Calculations on Ti3AlC2 (P63/mmc) with DFT-r2SCAN yield a mass density of 4.25 g/cm³, a ΔE vs. competing phases of -9 meV per atom, an atomisation energy per atom of 6.36 eV/atom and a total DOS at the Fermi energy of 0.28 per eV per atom. In experiments on it, the density is 4.2 g/cm³ (312 MAX phase). With DFT-r2SCAN, we obtain for the (10-11) surface plane of hexagonal Ti3V2Si3 (P6_3/mcm) a γ_surf of 2.53 J/m2. With r2SCAN+U, we obtain for FeTa2S6 (P1) a mass density of 5.32 g/cm³. With r2SCAN+rVV10, we obtain for Ruddlesden-Popper Sr2ZrO4 (I4/mmm) a magnetic moment per atom of 0.00 μB/atom. With DFT-r2SCAN, we obtain for monoclinic Rb3FeO3 (C2/m) a V/N of 20.0 A^3/atom. With DFT-r2SCAN, we obtain for Pm2RhSi3 (P6/mmm) a mass density of 6.50 g/cm³, a ΔE vs. competing phases of -32 meV per atom and a total DOS at the Fermi energy of 0.39 per eV per atom. With DFT-r2SCAN, we obtain for the (130) surface plane of orthorhombic Ti3GeN (Cmcm) a work function Φ of 4.03 eV. With DFT-r2SCAN, we obtain for rock-salt tin(II) sulfide (Fm-3m) an incompressibility of 58 GPa. Experiment gives SnS (Pnma) a bulk modulus of 36.6 GPa (synchrotron powder XRD under pressure). With DFT-r2SCAN, we obtain for CaFeAl4 (Pmma) an incompressibility of 73 GPa. Calculations on orthorhombic CaV2O(PO4)2 (Pnma) with r2SCAN+U (remark: the magnetic order is undecided) yield a magnetic moment per atom of 0.29 μB/atom. With optB86b-vdW, we obtain for tetragonal AuGaI4 (I-4) a mass density of 5.75 g/cm³ and a ΔE vs. competing phases of 26 meV per atom. With r2SCAN+rVV10, we obtain for rock-salt SrO (Fm-3m) a magnetic moment per atom of 0.00 μB/atom. With DFT-HSE06, we obtain for rhombohedral BaSrAuN (R3m) a theoretical direct band gap of 1.39 eV and a theoretical band gap in the presence of spin-orbit coupling of 1.16 eV. With DFT-r2SCAN, we obtain for the (012) surface plane of orthorhombic Mn3Fe (Pmmm) a work function Φ of 4.46 eV. Calculations on the (211) surface of Ca3ZnO (Pm-3m) with DFT-r2SCAN yield a γ_surf of 0.80 J/m2. Calculations on the (20-21) surface plane of hexagonal RbNi2In9 (P6/mmm) (NSP calculation) with DFT-r2SCAN yield a work function Φ of 3.83 eV. With r2SCAN+rVV10, we obtain for the (10-10) surface of HfMoP (P-62m) a γ_surf of 2.68 J/m2. Calculations on rhombohedral Li2Mg3Si2 (R-3m) with DFT-r2SCAN yield an enthalpy of formation of -0.20 eV/atom. Calculations on the (110) surface of Cu2GaAlTe4 (I-4) with DFT-r2SCAN yield a γ_surf of 0.38 J/m2. Calculations on the (110) surface plane of orthorhombic K2P2S6 (Immm) with r2SCAN+rVV10 yield a γ_surf of 0.16 J/m2. With PBEsol+DMFT at 600 K with a fixed double counting, we obtain for rhombohedral FeCo3Ge (R-3m) (double counting: fixed, bands: pbesol, kelvin: 600) a percentage of magnetic-ion-derived states at the poorer edge of the DMFT gap Eg, reported as 0 if Eg is zero or set by a wide band of 0.00 %. Calculations on hexagonal CaAgBi (P6_3mc) with AFQMC on the volume (with the RPA's size correction) yield a bulk modulus K calculated with AFQMC of 43 GPa, an AFQMC equilibrium volume of 26.15 A^3/atom and a ΔV/V (AFQMC − DFT) of 0.2 %. With DFT-r2SCAN, we obtain for the (01-12) surface plane of rhombohedral NbNi (R-3m) a γ_surf of 2.59 J/m2. With DFT-r2SCAN, we obtain for orthorhombic FeGaSn (Fddd) a mass density of 7.52 g/cm³, a ΔE vs. competing phases of 136 meV per atom, an atomisation energy per atom of 3.53 eV/atom and a total DOS at the Fermi energy of 0.35 per eV per atom.